First-principles data

r2SCAN predicts that Co2 Ge7 U3 (Cmmm, No. 65) has a heat of formation of -0.40 eV per atom. r2SCAN predicts that Al2 Co15 La2 (R-3m, No. 166) has a magnetic moment per atom of 1.22 μB/atom. HSE06 gives Bi1 H3 La2 (C2/m, No. 12) a magnetic moment per atom of 0.00 μB/atom. r2SCAN gives Nd2 S2 Te1 (P-3m1, No. 164) an average volume per atom of 29.2 A^3/atom. As measured, it has a volume of 28.33 Å³/atom (diffraction). r2SCAN predicts that As1 Li2 Rb1 S4 (I-42m, No. 121) has a magnetic moment per atom of 0.00 μB/atom. r2SCAN+rVV10 gives CsCoFeSe3 (Ama2) a largest local moment of 3.24 μB, a magnetization of 0.00 T and a magnetic energy difference ΔE = E_other − E_FM (lowest-energy other order) of -301 meV per magnetic atom. r2SCAN+U+rVV10 predicts that iron(I) chloride (F-43m, No. 216) has an average volume per atom of 20.7 A^3/atom. r2SCAN predicts that Co1 Ge2 Ir1 (Pmn21, No. 31) has an elastic shear modulus of 57 GPa and a modulus of elasticity of 153 GPa. r2SCAN+rVV10 gives Br5 Kr2 Nb1 (P-1, No. 2) (treated as non-magnetic) an elastic shear modulus of 5 GPa and a modulus of elasticity of 13 GPa. r2SCAN gives Mo3 Rh5 Ti8 (Pm-3m, No. 221) an average volume per atom of 14.9 A^3/atom. r2SCAN predicts that B1 K1 Na2 O3 (Pmmn, No. 59) has an average volume per atom of 15.5 A^3/atom. In the lab, it shows a volume of 13.45 Å³/atom (diffraction). r2SCAN+rVV10 gives Br1 I1 Te8 (P1, No. 1) a density of 5.66 g cm⁻³ and a cohesive energy per atom of 2.31 eV per atom. PBE predicts that Mo2FeB2 (P4/mbm) has a density of 8.51 g cm⁻³, a decomposition energy ΔE_d (compound minus competing phases) of 12 meV/atom, a cohesive energy per atom of 6.46 eV per atom and a total density of states (TDOS) at E_F of 0.54 per eV per atom. Measurements on it find a density of 8.441 g/cm³. r2SCAN predicts that Al1 Fe2 Mn1 (Fm-3m, No. 225) has a magnetic moment per atom of 1.91 μB/atom. Experiment gives Al1 Fe2 Mn1 (Fm-3m) a saturation moment per atom of 0.3425 μB (2 K, spontaneous magnetization). HSE06 gives Ac1 La1 Na2 S4 (R-3m, No. 166) a theoretical minimum direct energy gap of 3.75 eV. r2SCAN predicts that B1 Ge3 Nb5 (P63/mcm, No. 193) has a magnetic moment per atom of 0.00 μB/atom. r2SCAN+rVV10 predicts that Cl6 Gd1 Na1 Sr1 (P3, No. 143) has a density of 3.82 g cm⁻³, a decomposition energy ΔE_d (compound minus competing phases) of -2 meV/atom and a cohesive energy per atom of 4.35 eV per atom. r2SCAN gives LaCu3Mn4O11 (Cm) a density of 6.10 g cm⁻³, a decomposition energy ΔE_d (compound minus competing phases) of 93 meV/atom, a cohesive energy per atom of 4.99 eV per atom and a total density of states (TDOS) at E_F of 0.19 per eV per atom. PBE gives gallium(III) phosphate (P-1, No. 2) a magnetic moment per atom of 0.00 μB/atom. r2SCAN gives CaPtGe3 (I4mm) a theoretical band gap of 0.00 eV. r2SCAN predicts that As8 La9 Ni2 (R-3m, No. 166) has a heat of formation of -1.56 eV per atom. PBE predicts that Ca2EuNi3Si3 (P-62m) has a magnetic moment per atom of 0.00 μB/atom. PBE gives Li2 Si1 Y1 (Cmcm, No. 63) an average volume per atom of 18.4 A^3/atom. r2SCAN gives Ba3 N1 Sn1 (P4/mmm, No. 123) a density of 5.33 g cm⁻³, a cohesive energy per atom of 3.51 eV per atom and a total density of states (TDOS) at E_F of 1.05 per eV per atom. r2SCAN predicts that Np1 Sc2 Se6 (Cmcm, No. 63) has a density of 6.48 g cm⁻³, a decomposition energy ΔE_d (compound minus competing phases) of 113 meV/atom, a cohesive energy per atom of 4.62 eV per atom and a total density of states (TDOS) at E_F of 0.26 per eV per atom. r2SCANh gives Rb2NiP2 (Cmcm) an E_g (r2SCANh) of 1.51 eV. r2SCAN+rVV10 gives Au1 Rb1 Se2 (Immm, No. 71) a heat of formation of -0.61 eV per atom. r2SCAN gives K1 O6 Ta1 W1 (Ima2, No. 46) a heat of formation of -2.69 eV per atom. r2SCAN gives Ba1 O3 Re1 (C2/m, No. 12) (treated as non-magnetic) a theoretical band gap of 0.82 eV. HSE06 predicts that Ca1 F6 Li2 Sr1 (R32, No. 155) has an average volume per atom of 11.3 A^3/atom. r2SCAN gives VTc (Fd-3m) a density of 8.95 g cm⁻³, a decomposition energy ΔE_d (compound minus competing phases) of 174 meV/atom, a cohesive energy per atom of 5.74 eV per atom and a total density of states (TDOS) at E_F of 0.46 per eV per atom. r2SCAN predicts that NaLiSn2S5 (Ama2) has an average volume per atom of 25.6 A^3/atom.